Calculated properties

Experimentally, KTa0.5Nb0.5O3 (alloy) has a band gap of 3.6 eV. At the PBE level, ordered KTa₀.₅Nb₀.₅O₃ (space group P4/mmm) shows a theoretical widest gap near the Fermi level of 1.514 eV and a theoretical gap between filled and empty levels of 1.514 eV.
At the PBEsol level, TiSiC2 (space group P3m1) shows a theoretical widest gap near the Fermi level of 1.083 eV and a theoretical gap between filled and empty levels of 1.083 eV.
At the r²SCANh+D4 level, the point defect Se_Cl in ordered AcOBr₀.₅Cl₀.₅ (space group P4mm) (1 of 4 replaced) shows a theoretical widest gap near the Fermi level of 3.447 eV, a theoretical gap between filled and empty levels of 1.302 eV, a net spin moment of the cell of 1 μB and a largest spin moment on one atom of 0.666 μB.
In the lab, unstrained TlScS2 (P63/mmc) shows a band gap of 1.51 eV (optical). At the r²SCAN0 level, TlScS₂ (space group P6₃/mmc) (with +1% equibiaxial strain applied parallel to (0001)) shows a theoretical widest gap near the Fermi level of 2.228 eV and a theoretical gap between filled and empty levels of 2.228 eV.
At the HSE06@PBE level, a neutral C vacancy (site 4 of 4) in Si2C3 (space group I-4m2) (50-atom cell) shows a theoretical widest gap near the Fermi level of 1.534 eV and a theoretical gap between filled and empty levels of 1.534 eV.
At the PBE level, a neutral Pb vacancy (next to 6 S) in Pb2SnS2Se (space group P3m1) (under +1% of biaxial strain in the (0001) plane, 24-atom cell) shows a theoretical widest gap near the Fermi level of 0.352 eV and a theoretical gap between filled and empty levels of 0.352 eV.
In experiments on undoped CdS (P63mc), the band gap is 2.41 eV. At the PBEsol level, Mn substituting for Cd in CdS (space group Imm2) (under -1% of biaxial strain in the (110) plane, 1 in 16) shows a theoretical widest gap near the Fermi level of 0.670 eV and a theoretical gap between filled and empty levels of 0.670 eV.
At the HSE06@PBE level, the point defect S_Te (site 2 of 4) in ordered W₀.₂₅Mo₀.₇₅SeTe (space group P3m1) (1 of 12 replaced) shows a theoretical widest gap near the Fermi level of 0.955 eV and a theoretical gap between filled and empty levels of 0.955 eV.
In the lab, undoped InGaO3 (β-Ga2O3 type, C2/m) shows a band gap of 3.3 eV (approximate). At the PBE level, the point defect F_O in InGaO₃ (space group R3̄) (1 of 24 replaced) shows a theoretical widest gap near the Fermi level of 1.252 eV and a theoretical gap between filled and empty levels of 0.000 eV.
Experiment gives undoped FeSi (B20, P213) a band gap of 0.06 eV (approximate value). At the r2SCAN level, Ru substituting for Fe in epsilon-FeSi (space group P213) (1 in 16) shows a theoretical widest gap near the Fermi level of 0.275 eV and a theoretical gap between filled and empty levels of 0.275 eV.
At the HSE03 level, F substituting for O (site 1 of 6) in MgI2O6 (space group P21) (8.33% F) (remark: doubtful) shows a theoretical widest gap near the Fermi level of 1.654 eV.
Experiment gives Si0.5Ge0.5 (alloy, amorphous) an optical gap of 1.43 eV (film, hydrogenated a-Si,Ge:H, about 50 at.% Ge, magnetron sputtered, Tauc plot). According to LDA, ordered Si₀.₅Ge₀.₅ (space group P3m1) has a theoretical widest gap near the Fermi level of 0.543 eV and a theoretical gap between filled and empty levels of 0.543 eV.
In experiments on undoped MgTe (β, wurtzite, P63mc), the band gap is 3.49 eV (direct). At the HSE06@PBE level, a neutral Te vacancy in wurtzite MgTe (space group P63mc) (under -0.5% of biaxial strain in the (0001) plane, 36-atom cell) shows a theoretical widest gap near the Fermi level of 1.994 eV and a theoretical gap between filled and empty levels of 1.994 eV.
At the HSE06 level, the point defect Sb_S in a sheet of HfS₂ (7.14% Sb doping) (remark: doubtful) shows a theoretical widest gap near the Fermi level of 0.674 eV and a net spin moment of the cell of 1 μB.
At the HSE06@PBE level, antiperovskite Li₃OBr (space group Pm3̄m) shows a theoretical widest gap near the Fermi level of 5.996 eV and a theoretical gap between filled and empty levels of 5.996 eV.
According to HSE06@PBE, ordered Hf₀.₂₅Zr₀.₇₅O₂ (space group I4̄2m) has a theoretical widest gap near the Fermi level of 6.163 eV and a theoretical gap between filled and empty levels of 6.163 eV.